Calculations on ordered AgAl₀.₅In₀.₅Se₀.₅S₁.₅ (P1) with TPSSh yield a calculated band-gap energy of 1.8 eV.
Calculations on MgZn4 (I4/m) with r²SCAN+D4 yield a cell volume per atom of 15 Å³/atom.
With HISS+SOC, we obtain for V₃TaN (vanadium tantalum nitride) (Pm3̄m) an electronic DOS in a window of about ±0.2 eV centered on the Fermi energy of 0.561 states/eV per atom.
With DFT-PBEsol, we obtain for Ni2Li (P-3m1) (remark: doubtful) a magnetic moment per atom of 0.2 Bohr magnetons per atom.
With DFT (r2SCAN), we obtain for BaYAgS₂Se (Cmcm) a unit-cell edge length a of 4.155 Å, a lattice constant b of 13.99 Å, a unit cell dimension c of 10.62 Å, a density of 5.133 g/cm^3, an average nearest-neighbor distance ⟨d_NN⟩ of 2.691 Å and a Se–neighbour distance averaged over the 6 closest atoms of 2.911 Å.
With PBEsol on HSE06 bands + spin-orbit coupling, we obtain for ZnSiN2 (R-3m) (remark: doubtful) a 300 K electron mobility averaged over x, y and z of 135.2 cm2/V·s, a μ_n (⊥ c, T = 300 K) of 130.0 cm2/V·s and a c-axis electron mobility at 300 K of 145.7 cm2/V·s.
Calculations on tetrachlorosilane (I4̄2m) with SCAN+rVV10 yield a cell volume per atom of 27 Å³/atom.
With DFT-PBEsol, we obtain for MgRh₂NiC (magnesium rhodium nickel carbide) (P4/mmm) (remark: without LO-TO splitting) a highest phonon wavenumber at q = 0 (without LO–TO splitting) of 562 cm-1.
With DFT (r2SCAN), we obtain for ordered MgSiP₀.₅Sb₀.₅As (C2) (under biaxial strain of -3% in the (001) plane) a first-shell P bond distance (max.) of 2.518 Å and an out-of-plane strain ε_⊥ for the (001) orientation of 2.407 %.
With hybrid DFT (HSE06), we obtain for Pd2CuSn2 (C2/m) a calculated band-gap energy of 0.0 eV.
Calculations on Ba₂AuSi (barium gold silicide) (R3m) with PET-OMAD-S (machine-learned potential) (remark: without LO-TO splitting) yield a highest phonon wavenumber at q = 0 (without LO–TO splitting) of 249 cm-1.
With evGW+BSE, we obtain for silyl bromide (Cmc2₁) (at 3 gigapascals) a ground-state direct-exciton binding energy of 0.815 eV, an optical gap (lowest bright exciton) of 7.072 eV and an index of refraction n at a wavelength of 589 nm accounting for electron-hole attraction of 1.840.
In the lab, unstrained BeO (P42/mnm) shows a volume of 6.97 Å³/atom (diffraction). With PET-OMat-S+D3(BJ) (machine-learned potential), we obtain for beryllia (P4₂/mnm) (under biaxial strain of +2.4% in the (001) plane) a cell volume per atom of 7 Å³/atom.
Calculations on ordered V₂In₀.₅Ga₀.₅C (P6̄m2) with hybrid DFT (HSE06) yield an enthalpy of formation of -0.5 eV/atom.
Calculations on Cs₂LiInF₆ (cesium lithium indium fluoride) (P3̄m1) ([112̄0], [0001] shear strain component = +1.5%) with PET-OMAD-S (machine-learned potential) (remark: without LO-TO splitting) yield a highest phonon wavenumber at q = 0 (without LO–TO splitting) of 503 cm-1.
Calculations on the Nb-Zn compound NbZn (P4/mmm) with hybrid DFT (HSE06) yield a calculated band-gap energy of 0.0 eV.
With GW (G0W0 from r²SCAN), we obtain for ordered CuIn₀.₅Ga₀.₅Se₂ (I4̄) a calculated direct gap E_g,dir of 0.469 eV.
Calculations on MgGaTlSe₂Te₂ (C2) with r²SCANh yield a calculated direct gap E_g,dir of 1.361 eV.
Calculations on Ta3Au2 (I4/mmm) with PET-OMat-S (machine-learned potential) yield a cell volume per atom of 18 Å³/atom.
With vdW-DF3-opt1, we obtain for Ba2ZnSeO6 (Fm-3m) (+2.4% biaxial strain in the (001) plane, other dimensions held) an energy relative to the unstrained structure of 10.38 meV atom⁻¹ and an average in-plane normal stress (+ tensile, − compressive) of 5.236 GPa.
Calculations on potassium azide (R3̄m) with DFT-PBEsol yield a calculated band-gap energy of 4.3 eV.
With hybrid DFT (HSE06), we obtain for the Ti-Ag-Cu-Al compound Ti₂AgCuAl₂ (P6̄m2) (remark: without LO-TO splitting) a highest phonon wavenumber at q = 0 (without LO–TO splitting) of 341 cm-1.
With vdW-DF3-opt2, we obtain for Si3GeC6 (Cm) a hole effective mass (harmonic mean over directions) of 0.385 m_e.
With optPBE-vdW, we obtain for Na₂YScSe₂S₂ (P2/m) an incompressibility of 46 GPa.
With DFT-PBEsol, we obtain for CuAgHgGeS₄ (I4̄) an enthalpy of formation of -0.3 eV/atom.
In the lab, SiN2 (Pa-3) shows a = 4.437 Å. Calculations on SiN₂ (Pa3̄) with DFT (r2SCAN) yield a unit-cell edge length a of 4.440 Å, a density of 4.257 g/cm^3, an average nearest-neighbor distance ⟨d_NN⟩ of 1.612 Å and a nearest-neighbor distance averaged over N atoms of 1.472 Å.
With DFT-PBEsol, we obtain for BaLa₂Se₃ (barium lanthanum selenide) (P3̄m1) ([112̄0], [0001] shear strain component = +3.6%) an electronic DOS in a window of about ±0.2 eV centered on the Fermi energy of 0.468 states/eV per atom, an energy relative to the unstrained structure of 6.053 meV atom⁻¹ and a σ_shear of 1.844 GPa.
With DFT-PBEsol, we obtain for Sn₂Ge₃Se₆ (C2) an incompressibility of 43 GPa.
With PET-MAD-S 1.6 (machine-learned potential), we obtain for AlBN₂ (P3m1) (under biaxial strain of +1% in the (0001) plane) an energy relative to the unstrained structure of 2.922 meV atom⁻¹ and an average in-plane normal stress (+ tensile, − compressive) of 5.580 GPa.
Calculations on ilmenite nickel titanium oxide (R3̄) (uniaxial strain ∥ [0001]: -1.5%) with DFT-PBEsol (remark: not the ground state) yield a wavenumber of the lowest-lying optical phonon at the Brillouin zone centre (negative if imaginary) of 197.2 cm-1.
With hybrid DFT (HSE06), we obtain for the Pd-In compound Pd₃In (Pm3̄m) (under biaxial strain of -1.5% in the (111) plane) an average band velocity magnitude at E_F of 5.196 10⁵ m/s, an energy relative to the unstrained structure of 6.073 meV atom⁻¹ and an average in-plane normal stress (+ tensile, − compressive) of -4.217 GPa.
With TPSS, we obtain for Al₅PN₂Sb₂ (Imm2) (remark: doubtful: it includes the strain energy of another functional's geometry) an enthalpy of formation of -0.3 eV/atom.